## ilmenite NiTiO3 (R-3), uniaxially strained by -1.5% along [0001]
HSE06 hybrid DFT results
remark: not the ground state
minimum optical phonon frequency ω_min at the Γ point (imaginary modes negative): 194.9 cm-1

## wurtzite InAs (P63mc), +2% [11-20] uniaxial strain, lateral dimensions fixed
DFT-LDA results
minimum optical phonon frequency ω_min at the Γ point (imaginary modes negative): 39.83 cm-1

## TaPt2 (I4/mmm)
GAM results
minimum optical phonon frequency ω_min at the Γ point (imaginary modes negative): 135.0 cm-1

## NbPtAl2 (P4/mmm)
optB88-vdW results
minimum optical phonon frequency ω_min at the Γ point (imaginary modes negative): 72.14 cm-1

## pyrite-type ZnO2
DFT (PBEsol) results
minimum optical phonon frequency ω_min at the Γ point (imaginary modes negative): 127.0 cm-1
average high-frequency dielectric constant: 4.239
orientationally averaged refractive index in the long-wavelength limit: 2.059
refractive index difference ne − no: 0.000

## Pt6CdAg3 (Pm), (010) in-plane biaxial strain of +2.25%, no out-of-plane cell relaxation
DFT (PBEsol) results
minimum optical phonon frequency ω_min at the Γ point (imaginary modes negative): 31.14 cm-1

## LuCu4In (F-43m), (001) in-plane biaxial strain of +3.6%, no out-of-plane cell relaxation
PET-MAD-S 1.6 (machine-learned potential) results
minimum optical phonon frequency ω_min at the Γ point (imaginary modes negative): 105.2 cm-1

## InAlP2 (P-4m2)
DFT (PBEsol) results
minimum optical phonon frequency ω_min at the Γ point (imaginary modes negative): 59.71 cm-1
average high-frequency dielectric constant: 9.535
orientationally averaged refractive index in the long-wavelength limit: 3.088
measured: InAlP2 (alloy, F-43m): refractive index = 2.9251 (film, at 1735.21 nm, spectroscopic ellipsometry at 1.735 µm)